With r²SCAN+rVV10, we obtain for Ca2MoRuO6 in C2/m a theoretical band gap of 0.00 eV.
Calculations on SrCu3Ge4O12 in #204 (in the unit cell of SrCu3Sn4O12) with vdW-DF2 yield a magnetization M of 0.15 μ_B/atom.
Calculations on BaSr3O3 in #46 with evGW@r²SCAN yield a theoretical band gap of 1.00 eV.
Calculations on ordered Mg0.5Cd0.5Se in #122 with TM yield a mean atomic volume of 27.1 Å³/atom.
With r2SCAN, we obtain for BaAuSn3 in #107 (-1% (001) biaxial strain) a (001) out-of-plane strain of 1.067 %.
Calculations on LuInO3 in #161 with r2SCAN yield an electron effective mass m* of 0.33 m_e.
Calculations on Ni5PtAl2 in #139 with SCAN+rVV10 yield a magnetization M of 0.23 μ_B/atom.
Calculations on TaRh2B4 in #71 (in the unit cell of TaCo2B4) with HSE12 yield a mean density of states in a window of roughly ±0.2 eV centred on EF of 0.133 states/eV per atom.
Calculations on NiAs-type SnAu with LDA yield a mean atomic volume of 22.2 Å³/atom. When SnAu (P63/mmc) is measured, the volume is 22.35 Å³/atom (diffraction).
With r2SCAN, we obtain for SrCr4Se8 in #166 (FM state) a formation energy of -0.98 eV per atom.
Calculations on Ir5Co in Amm2 (spins parallel) with PBEsol yield a mean atomic volume of 13.6 Å³/atom.
With PET-MAD-S 1.6 (machine-learned potential), we obtain for SrSnS3 in #63 a mean atomic volume of 23.2 Å³/atom.
With PET-OMat-S (machine-learned potential), we obtain for SrPd3Li2 in #191 a bulk elastic modulus of 64 GPa.
Calculations on Cd2SnMg2Se5 in I4mm with HSE06 (remark: doubtful: it includes the strain energy of another functional's geometry) yield a formation energy of -0.84 eV per atom.
Calculations on K2NaZnF6 in #87 with r2SCAN (remark: doubtful) yield a single-crystal elastic constant C33 of 90.26 GPa, a single-crystal elastic constant C44 of 19.14 GPa, a νH of 0.302, a longitudinal acoustic velocity (polycrystalline average) of 4.935 km s⁻¹, a transverse elastic wave velocity in the polycrystal of 2.629 km s⁻¹ and a θD from the mean sound velocity of 362.3 K.
Calculations on B2 RhAl in Pm-3m (-2% biaxial strain in the (110) plane) with r2SCAN yield a density of 8.383 g/cc, a mean distance to the closest neighbouring atom of 2.527 Å, a shortest Al nearest-neighbour distance of 2.527 Å, a first-shell Al bond distance (max.) of 2.587 Å and a (110) out-of-plane strain of 1.470 %. Measurements on unstrained RhAl (Pm-3m) find a density of 8.1 g/cm³ (X-ray).
Calculations on MnRhAgSn in F-43m with PBEsol yield a magnetization M of 0.99 μ_B/atom.
With vdW-DF3-opt2, we obtain for Ca2Ti2O5 in #123 a lowest ω_opt(Γ) (< 0 if imaginary) of -120.1 cm^-1.
Calculations on AlB2-type NbB2 in P6/mmm with r2SCAN yield a formation energy of -0.76 eV per atom. Experiment gives NbB2 (P6/mmm) a formation enthalpy of -60 kcal/mol (298 K).
With r²SCAN-L, we obtain for Pt2Al3 in #194 (under 6 GPa pressure) a mean atomic volume of 16.4 Å³/atom.
Calculations on Ta2WSi3C6 in #156 with PET-OMat-S (machine-learned potential) yield a formation energy of 0.04 eV per atom.
With PBEsol, we obtain for NpAu2Si2 in #139 a magnetization M of 0.79 μ_B/atom.
Calculations on stannite-type CuMn2InSe4 in I-42m (+1% uniaxial strain along [110]) with PBEsol yield an electron effective mass m* of 0.26 m_e.
With PBEsol, we obtain for Nb3Sn2 in #127 a formation energy of 0.00 eV per atom.
Calculations on AuBi in P4/mmm with rSCAN yield a mean density of states in a window of roughly ±0.2 eV centred on EF of 0.414 states/eV per atom and a Fermi-surface average of vF of 11.31 10⁵ m/s.
With EAM (force field), we obtain for Co3PdNi4 in #8 a bulk elastic modulus of 172 GPa.
Calculations on Ba3Cr2O8 in R-3m with HSE06 (remark: doubtful: the run may have ended in a false, metastable or unconverged electronic or spin state) yield a theoretical band gap of 0.00 eV.
Calculations on Ca2TaSnO6 in #146 with r2SCAN yield a mean density of states in a window of roughly ±0.2 eV centred on EF of 0.275 states/eV per atom.
Calculations on CrCo2 in #8 (under 8 GPa pressure) with PET-OMat-S (machine-learned potential) yield a mean atomic volume of 10.4 Å³/atom.
Calculations on Ba2ZnMoO6 in Fm-3m with EV93 yield an electron effective mass m* of 1.60 m_e.
Calculations on Zn4Hg3Se3Te4 in #160 (-2% (0001) biaxial strain) with r2SCAN yield a strain energy per atom of 6.298 meV atom⁻¹ and an average in-plane stress (tensile positive) of -1.757 GPa.
With HSE06, we obtain for B6NP4As in #156 (under 5 GPa pressure) a theoretical direct band gap of 1.140 eV.